First-principles data

| Formula | Space group | Case | Theory | Remark | Calculated smallest direct gap [eV] | measured |
|---|---|---|---|---|---|---|
| Hf2ZrS6 | C2/m | sheet, 1 layer | LDA | - | 1.021 | - |
| wurtzite CdS | P63mc | (11-20) surface, 4.2 Å film | HSE06@PBE | - | 3.231 | bulk CdS (wurtzite, P63mc): band gap = 2.5 eV |
| tetragonal BScSe$_3$ | #119 | (100) surface, 7.2 Å thick film | r²SCAN | doubtful: the gap is so narrow that the bands may be crossed or inverted | 0.127 | - |
| SnGeSTe | R3m | (11-20) surface, 4.2 Å film | GGA-PBE | - | 1.326 | - |
| BeZnO2 | I-42d | (110) surface, 9.0 Å film | HSE06@PBE | - | 4.700 | - |
| alpha-quartz SiO2 | P3221 | (0001) surface, 5.5 Å film | HSE06@PBE | - | 5.544 | bulk SiO2 (P42/mnm): optical gap = 8.75 eV (single crystal, 290 K, optical absorption threshold) |
| tetragonal Cl$_5$Li$_2$Lu | #87 | - | HSE06@PBE | - | 6.460 | - |
| rhombohedral HfI$_2$N$_2$Zr | #160 | isolated sheet, layer count 3 | r2SCAN+rVV10 | - | 2.173 | - |
| rhombohedral BiSbSnTe$_4$ | #160 | - | LDA | - | 0.204 | - |
| GeSiO4 | P21/c | (001) surface, 7.1 Å film | PBEsol+D3 | - | 2.930 | - |
| orthorhombic ordered Hf$_{0.5}$Zr$_{0.5}$O$_2$ | #59 | (010) surface, 3.6 Å thick film | HSE06@PBE | - | 5.591 | - |
| trigonal Al$_2$GaInN$_4$ | #156 | (11$\bar{2}$0) surface, 8.1 Å thick film | HSE06@PBE | - | 2.411 | - |